Computed values

Q: What does GGA-PBEsol give for monoclinic Nb₂VRe (P2/m, #10) (-1% axial strain in the [010] direction) (remark: without LO-TO splitting)?
A: The highest zone-center phonon frequency is 283 cm⁻¹.

Q: What does PBE+D3(BJ) give for trigonal InGaN₂ (P3m1, #156) (P = 8 GPa) (remark: without LO-TO splitting)?
A: The highest zone-center phonon frequency is 683 cm⁻¹.

Q: What does PBE+D3(BJ) give for dhcp Al (P63/mmc) (remark: without LO-TO splitting)?
A: The highest zone-center phonon frequency is 339 cm⁻¹.

Q: What does PET-OMAD-S (machine-learned potential) give for orthorhombic PbZnSTe (Pmmn, #59) (remark: without LO-TO splitting)?
A: The highest zone-center phonon frequency is 180 cm⁻¹.

Q: What does GGA-PBE give for orthorhombic lithium aluminate (LiAlO₂) (Cmmm, #65) (keeping the LiGaO₂ lattice) (remark: without LO-TO splitting)?
A: The highest zone-center phonon frequency is 678 cm⁻¹.

Task: estimate the GGA-PBE result for cubic Cs₄I₃Br (Im3̄m, #229) (P = 1.5 GPa) (remark: without LO-TO splitting).
Answer: highest zone-center phonon frequency 83 cm⁻¹

Q: What does GGA-PBE give for hexagonal Ta₂Nb₃N₅ (P6̄m2, #187) ((0001) biaxial strain, ε_∥ = -2.25%, ε_⊥ = 0) (remark: without LO-TO splitting)?
A: The highest zone-center phonon frequency is 643 cm⁻¹.

Task: estimate the GGA-PBEsol result for B1 zirconium nitride (remark: without LO-TO splitting).
Answer: highest zone-center phonon frequency 501 cm⁻¹

Task: estimate the SevenNet-0 (machine-learned potential) result for monoclinic Si₄GeSn₃ (Cm, #8) (remark: doubtful: it relaxed to a cell whose proportions differ from the given one's by over 8%; without LO-TO splitting).
Answer: highest zone-center phonon frequency 435 cm⁻¹

Task: estimate the GGA-PBEsol result for AlB2-type molybdenum diboride (shear strain of +1.5% between the [0001] and [112̄0] directions) (remark: doubtful: differences from other cells or methods may come from unequal k-meshes, smearings or other settings; without LO-TO splitting).
Answer: highest zone-center phonon frequency 851 cm⁻¹

Task: estimate the PBE+D3(BJ) result for tetragonal perovskite potassium niobate (-2.4% (001) biaxial strain) (remark: doubtful: it relaxed to a cell whose proportions differ from the given one's by over 8%; without LO-TO splitting).
Answer: highest zone-center phonon frequency 696 cm⁻¹
Experimentally, unstrained KNbO3 (orthorhombic perovskite, Amm2) has a highest zone-centre phonon of 600 cm⁻¹ (ceramic, 300 K, Raman).

Task: estimate the GFN1-xTB (tight binding) result for wurtzite indium nitride (+2% (0001) biaxial strain) (remark: without LO-TO splitting).
Answer: highest zone-center phonon frequency 419 cm⁻¹
In the lab, InN (F-43m) shows a highest zone-centre phonon of 457 cm⁻¹ (film, Raman scattering).

Task: estimate the MACE-MPA-0 (machine-learned potential) result for rhombohedral ZrMoSiN (R3m, #160) (remark: without LO-TO splitting).
Answer: highest zone-center phonon frequency 356 cm⁻¹

Q: What does GGA-PBE give for trigonal ScInGa₂O₆ (P3̄m1, #164) (remark: without LO-TO splitting)?
A: The highest zone-center phonon frequency is 642 cm⁻¹.

Q: What does PET-MAD-S 1.6 (machine-learned potential) give for orthorhombic CsSbI₄ (Cmmm, #65) (remark: without LO-TO splitting)?
A: The highest zone-center phonon frequency is 143 cm⁻¹.

Q: What does MACE-MPA-0 (machine-learned potential) give for monoclinic TiNbMo₂N₄ (Cm, #8) (remark: without LO-TO splitting)?
A: The highest zone-center phonon frequency is 546 cm⁻¹.

Task: estimate the DFT-LDA result for rhombohedral BaAl₂TiO₆ (R32, #155) (remark: without LO-TO splitting).
Answer: highest zone-center phonon frequency 806 cm⁻¹

Q: What does GGA-PBEsol give for 4H-silver (P6₃/mmc, #194) (+0.75% axial strain in the [11̄00] direction) (remark: without LO-TO splitting)?
A: The highest zone-center phonon frequency is 180 cm⁻¹.

Task: estimate the SevenNet-l3i5 (machine-learned potential) result for rhombohedral MgHgS₂ (R3m, #160) (remark: without LO-TO splitting).
Answer: highest zone-center phonon frequency 301 cm⁻¹

Q: What does PBE+D3(BJ) give for trigonal platinum disulfide (PtS₂) (P3̄m1, #164) (+2% (0001) biaxial strain) (remark: without LO-TO splitting)?
A: The highest zone-center phonon frequency is 325 cm⁻¹.
In the lab, PtS2 (P-3m1) shows a highest zone-centre phonon of 343 cm⁻¹ (film, Raman).

Q: What does GFN1-xTB (tight binding) give for monoclinic SiGe (Cm, #8) (P = 1.5 GPa) (remark: without LO-TO splitting)?
A: The highest zone-center phonon frequency is 445 cm⁻¹.
In experiments on Si0.5Ge0.5 (diamond-type random alloy, Fd-3m), the highest zone-centre phonon is 490 cm⁻¹ (film, 300 K, Raman scattering).

Task: estimate the GGA-PBEsol result for a sheet of Ge2SSe (+1.5% biaxial strain in its plane) (remark: without LO-TO splitting).
Answer: highest zone-center phonon frequency 317 cm⁻¹

Task: estimate the GGA-PBEsol result for orthorhombic InGaPSb (Pmm2, #25) (remark: without LO-TO splitting).
Answer: highest zone-center phonon frequency 299 cm⁻¹

Q: What does GFN1-xTB (tight binding) give for trigonal titanium disulfide (TiS₂) (P3̄m1, #164) (remark: doubtful: it relaxed to a cell whose proportions differ from the given one's by over 8%; without LO-TO splitting)?
A: The highest zone-center phonon frequency is 312 cm⁻¹.

Q: What does DFT-LDA give for SnSiO4 (I-4m2) (remark: without LO-TO splitting)?
A: The highest zone-center phonon frequency is 854 cm⁻¹.

Task: estimate the MACE-MPA-0 (machine-learned potential) result for KScPb2Se6 (Amm2) (remark: without LO-TO splitting).
Answer: highest zone-center phonon frequency 242 cm⁻¹

Task: estimate the GFN1-xTB (tight binding) result for Si3Sn (P-4m2) (+1.6% biaxial strain in the (001) plane, other dimensions held) (remark: without LO-TO splitting).
Answer: highest zone-center phonon frequency 425 cm⁻¹

Q: What does MACE-MPA-0 (machine-learned potential) give for kesterite Cu₂ZnSnO₄ (remark: without LO-TO splitting)?
A: The highest zone-center phonon frequency is 512 cm⁻¹.

Q: What does PET-MAD-S 1.6+D3(BJ) (machine-learned potential) give for hexagonal gold(I) chloride (AuCl) (P6₃mc, #186) (remark: without LO-TO splitting)?
A: The highest zone-center phonon frequency is 303 cm⁻¹.

Task: estimate the r2SCAN+D3(BJ) result for hexagonal GeSiC₂ (P6̄m2, #187) (remark: without LO-TO splitting).
Answer: highest zone-center phonon frequency 941 cm⁻¹

Q: What does PBE+D3(BJ) give for BaSe2 (I4/mmm) (remark: without LO-TO splitting)?
A: The highest zone-center phonon frequency is 267 cm⁻¹.

Task: estimate the GGA-PBE result for cubic K2SiF6 (Fm-3m) (-1.6% uniaxial strain along [001]) (remark: without LO-TO splitting).
Answer: highest zone-center phonon frequency 705 cm⁻¹
In the lab, unstrained K2SiF6 (cubic, Fm-3m) shows a highest zone-centre phonon of 722 cm⁻¹ (powder, infrared and INS).